formula & space group & system & functional & remark & result & experiment \\
\hline
rhombohedral NbTaLi₂O₆ & R3 & -0.75% biaxial strain in the (0001) plane & MACE-MPA-0 (machine-learned potential) & - & ΔE vs. the undeformed cell 0.831 meV/atom; mean in-plane stress σ_∥ (positive = tensile) -1.641 GPa & - \\
orthorhombic ReW₂NbS₈ & Pmm2 & - & GFN1-xTB (tight binding) & doubtful: it relaxed to a cell whose proportions differ from the given one's by over 8% & effective mass of electrons 2.45 m_0 & - \\
γ-Cu3Sn & Fm-3m & at 3 GPa & WC & - & average electron speed at the Fermi level 12.48 10⁵ m/s & - \\
orthorhombic PdTiSi₂ & Pmn2₁ & - & PBE & - & average volume per atom 15 Å3/atom & - \\
Ir2GeSi & P21 & - & BLYP & doubtful & density of states within about 0.2 eV of the Fermi energy 0.127 states/eV per atom & - \\
trigonal Si₂CGe & P3m1 & +1.6% biaxial strain in the (11-20) plane & PET-OMat-S (machine-learned potential) & - & average volume per atom 15 Å3/atom & - \\
monoclinic PtZr₄Si₃ & Pm & - & MACE-MPA-0 (machine-learned potential) & without LO-TO splitting & ω_max(Γ) 355 1/cm & - \\
hexagonal LiCsSe₂ & P6₃/mmc & - & HSE06@PBE & - & calculated band gap 1.9 eV & - \\
monoclinic PtZrS₄ & P2/m & - & HSE06@PBE & - & calculated minimum vertical band gap 1.727 eV & - \\
GaSb₃SeTe₅ & - & atomically thin sheet & LDA & doubtful & electron affinity (EA) 4.9 eV & - \\
tetragonal manganese dioxide & P4₂nm & -2% biaxial strain in the (001) plane & PBE & - & calculated band gap 0.4 eV & unstrained MnO2 (β, P42/mnm): band gap 0.26 eV \\
orthorhombic Y₂PF₃ & Cmmm & - & rVV10 & - & effective mass of electrons 0.81 m_0 & - \\
monoclinic Sn₃BaO₄ & Cm & - & r2SCAN+rVV10 & - & effective mass of electrons 0.54 m_0 & - \\
Pd2Ni2SnSi3 & Pm & - & PBEsol & - & E_f -0.4 eV/atom & - \\
monoclinic Mo₂WGeSi₅ & Cm & - & LDA & - & density of states within about 0.2 eV of the Fermi energy 0.098 states/eV per atom & - \\
layered perovskite Nb₂LaLiO₇ & I4̄m2 & - & revPBE & doubtful: it includes the strain energy of another functional's geometry & E_f -2.8 eV/atom & - \\
Bi₂MnTe₄ & - & atomically thin sheet & PBEsol & - & largest on-site spin moment 4.049 μB & - \\
rhombohedral Al₃GaO₆ & R3 & - & HSE06 & - & calculated minimum vertical band gap 6.787 eV & Al3GaO6 (alloy, R-3c): band gap 7.88 eV (film, XPS energy-loss onset) \\
cubic perovskite KZnF3 & Pm-3m & -0.8% uniaxial strain along [001] & MACE-MPA-0 (machine-learned potential) & - & ΔE vs. the undeformed cell 0.257 meV/atom; tension-positive uniaxial stress -0.728 GPa & - \\
AlB4N4Sb & Cm & - & TPSS & - & density of states within about 0.2 eV of the Fermi energy 0.140 states/eV per atom & - \\
monoclinic Al₃GaP₂As₂ & Pm & +1% biaxial strain in the (001) plane & GLLB-SC & - & calculated band gap 2.5 eV & - \\
monoclinic CoFeB₂ & P2₁/m & -1.6% biaxial strain in the (001) plane & PET-OMat-S (machine-learned potential) & - & ΔE vs. the undeformed cell 5.888 meV/atom; mean in-plane stress σ_∥ (positive = tensile) -7.565 GPa & - \\
As₄Se₄BrClI₂ & - & atomically thin sheet, +0.75% uniaxial strain along a shortest lattice vector & PBEsol & - & unit cell dimension a 3.846 Å; unit-cell edge length b 9.773 Å; mean distance to the closest neighbouring atom 2.558 Å; geometric thickness (center to center of the outermost atoms) 6.964 Å; shortest Se–neighbor distance in the first coordination shell 2.419 Å; distance from selenium to the furthest atom in its first coordination sphere 2.654 Å & - \\
tetragonal SiGeO₄ & I4₁md & -1% uniaxial strain along [001] & rigid-ion Morse (force field) & - & lowest zone-centre optic mode frequency (negative when imaginary) 170.4 1/cm & - \\